At the DFT-r2SCAN level, NaLi₃Rh₂O₆ in #12 shows a NN Rh–O separation of 1.95 Å, a NN Li–O separation of 2.04 Å and a NN Na–O separation of 2.25 Å.
According to r2SCAN+rVV10, Ag₂CO₃ in #15 has a number of electrons in occupied 4d states per Ag atom of 9.9, an Ag 4d-band center vs. VBM (occupied states) of -2.83 eV, a number of electrons in occupied 2p states per C atom of 1.4, a C 2p-band center vs. VBM (occupied states) of -7.60 eV, a number of electrons in occupied 2p states per O atom of 4.8 and an O 2p-band center vs. VBM (occupied states) of -4.88 eV.
At the r2SCAN+U level, Ra₂NiPaO₆ in #225 shows a NN Ni–O separation of 2.07 Å, a NN Pa–O separation of 2.16 Å and a NN Ra–O separation of 2.99 Å.
According to DFT-r2SCAN, WMoCr₂ in #225 has a small-sphere absorption in water over the 400–700 nm range of 8.2 μm²/μm³ and a small-sphere absorption in water over the 700–1350 nm range of 3.3 μm²/μm³.
According to r2SCAN+rVV10, Cs₂GaSb₂ in #62 has a Sb 5s-band center vs. VBM (occupied states) of -8.37 eV, a number of electrons in occupied 5p states per Sb atom of 3.9 and a Sb 5p-band center vs. VBM (occupied states) of -1.46 eV.
At the DFT-r2SCAN level, Ca8Pd2Ga in Cm shows a Drude plasma frequency of 2.24 eV, a √⟨v_F²⟩ of 3.28 ×10⁵ m/s, an interconnect figure of merit ρλ of 34.5 ×10⁻¹⁶ Ω m², a lowest Drude plasma frequency of 2.07 eV, a maximum plasma frequency of 2.43 eV and a resistivity scaling figure of merit ρλ for the best axis of 29.9 ×10⁻¹⁶ Ω m².
At the DFT-r2SCAN level, Zr₂WRu₅B₂ in #127 shows a Zr 4d contribution to N(E_F) in states per eV per Zr atom of 0.37, a W 5d contribution to N(E_F) in states per eV per W atom of 0.31, a Ru 4d contribution to N(E_F) in states per eV per Ru atom of 0.16 and a B 2p contribution to N(E_F) in states per eV per B atom of 0.039.
At the DFT-r2SCAN level, ScW2 in Fd-3m shows a formation energy from the elements of 0.09 eV per atom.
At the DFT-r2SCAN level, ZnGa₄Al₁₅ in #123 shows a Zn 3d contribution to N(E_F) in states per eV per Zn atom of 0.018, a Ga 4s contribution to N(E_F) in states per eV per Ga atom of 0.11, a Ga 4p contribution to N(E_F) in states per eV per Ga atom of 0.21 and an Al 3p contribution to N(E_F) in states per eV per Al atom of 0.22.
Measurements on SbAs (R3m) find a band gap of 0 eV (metallic, no gap). According to r2SCAN+rVV10, SbAs in C2/m has a theoretical E_gap of 0.00 eV.
According to DFT-r2SCAN, NiPt in I41/amd has a size of the spin moment per nickel atom with spin-orbit interaction included of 0.88 Bohr magnetons, a size of the spin moment per platinum atom with spin-orbit interaction included of 0.41 Bohr magnetons and a spin contribution to the total magnetic moment with SOC of 1.21 μB per formula unit.
According to DFT-r2SCAN, Li₂Cu₂NpS₄ in #12 has a size of the spin moment per neptunium atom with spin-orbit interaction included of 2.79 Bohr magnetons.
According to DFT-r2SCAN, TbAgAs₂ in #62 has a formation energy from the elements of -0.88 eV per atom.
According to DFT-r2SCAN, MgAgGa in #107 has an imaginary dielectric function ε_2 (interband only) at 3 eV of 13 and an imaginary dielectric function ε_2 (interband only) at 5 eV of 2.2.
According to DFT-r2SCAN, ScNb₂Ga₄ in #139 has a L* of 73, a CIELAB red-green coordinate a* of 0.00, a CIELAB b* of -3 and a CIELAB chroma C* of 3.
At the DFT-r2SCAN level, YIrIn in #189 shows an Y 4d contribution to N(E_F) in states per eV per Y atom of 0.64, an Ir 5d contribution to N(E_F) in states per eV per Ir atom of 0.44, an In 5s contribution to N(E_F) in states per eV per In atom of 0.042 and an In 5p contribution to N(E_F) in states per eV per In atom of 0.53.